| Formula | Space group | Case | expt. | Functional | Volume [Å³ per atom] |
|---|---|---|---|---|---|
| Nb2W2O11 | R-3m | - | - | r2SCAN+D3(BJ) | 15.5 |
| AlB2-type niobium diboride | - | -1.6% isotropic strain within the (10-10) plane | - | rev-vdW-DF2 | 9.1 |
| Y2Cu2Sn | Cmmm | - | - | HISS | 21.5 |
| Sr3FeNb2O9 | P-3m1 | - | - | r2SCAN | 12.8 |
| In3AlAsP3 | Pmm2 | - | - | rev-vdW-DF2 | 25.6 |
| CoNi2IrAl4 | Pmmm | - | - | HSE06 | 12.1 |
| ZrRhAl5 | P4/mmm | - | - | HISS | 16.7 |
| YZrB4 | P6/mmm | - | - | OFR2 | 11.1 |
| 4H-SnS2 | P63mc | - | - | r2SCAN+D3(BJ)+SOC | 23.0 |
| KErPo2 | P63/mmc | - | - | r2SCAN | 38.3 |
| Cs2H4AsP | Imm2 | - | - | r2SCAN+D3(BJ) | 22.4 |
| ScHfIrPd | F-43m | - | - | HSE06 | 17.5 |
| Ti6NbMo2Ni3 | Cmmm | - | - | r2SCAN+rVV10 | 14.7 |
| WMo2STe2Se3 | Cm | - | - | r2SCAN+rVV10 | 22.1 |
| Cu2AgAu | P2/m | - | - | MS-PBEl | 14.5 |
| tin monoxide | P63mc | - | SnO (P4/nmm): volume 17.46 Å³/atom (diffraction) | rVV10 | 18.0 |
| Ag3Sb | Pmmn | - | volume 19.03 Å³/atom (diffraction) | HSE06 | 19.7 |
| platinum silicide | P4/nmm | - | PtSi (Pnma): volume 14.95 Å³/atom (diffraction) | MS2 | 14.2 |
| HgZnSeS | Cc | -2.4% uniaxial strain along [010] | - | PBEsol | 23.4 |
| Rb2LiIrI4Br2 | C2/m | - | - | PBEsol | 34.1 |
| NaBC | P-6m2 | - | - | PBEsol | 9.5 |
| ScNi4Zn | F-43m | - | - | HSE06 | 12.6 |
| cesium hexachloroantimonate | R-3 | +2.4% isotropic strain within the (0001) plane | - | PBEsol | 31.4 |
| ZrSn2S4Se2 | P3m1 | -3% uniaxial strain along [11-20] | - | MACE-MPA-0+D3(BJ) (machine-learned potential) | 22.5 |
| rock-salt calcium oxide | - | +1.6% [110] uniaxial strain | unstrained CaO (Fm-3m): volume 13.95 Å³/atom (298 K, diffraction) | r2SCAN | 13.9 |
| Sr2Fe2OS2H2 | I4/mmm | - | - | r2SCAN+rVV10 | 15.7 |
| La7Zn | Fm-3m | - | - | SevenNet-0 (machine-learned potential) | 34.1 |
| Mg2NaAlTe4 | I-42m | - | - | PET-OMAD-S (machine-learned potential) | 33.6 |
| Yb2ScInO | P4/mmm | - | - | BEEF-vdW | 20.6 |
| Ru | Im-3m | - | Ru (P63/mmc): volume 13.57 Å³/atom (diffraction) | EAM (force field) | 13.4 |
| PbO2 | I4/m | - | PbO2 (P42/mnm): volume 13.88 Å³/atom (diffraction) | r2SCAN | 17.7 |
| MgGeSb2 | I-42d | - | - | LDA | 30.8 |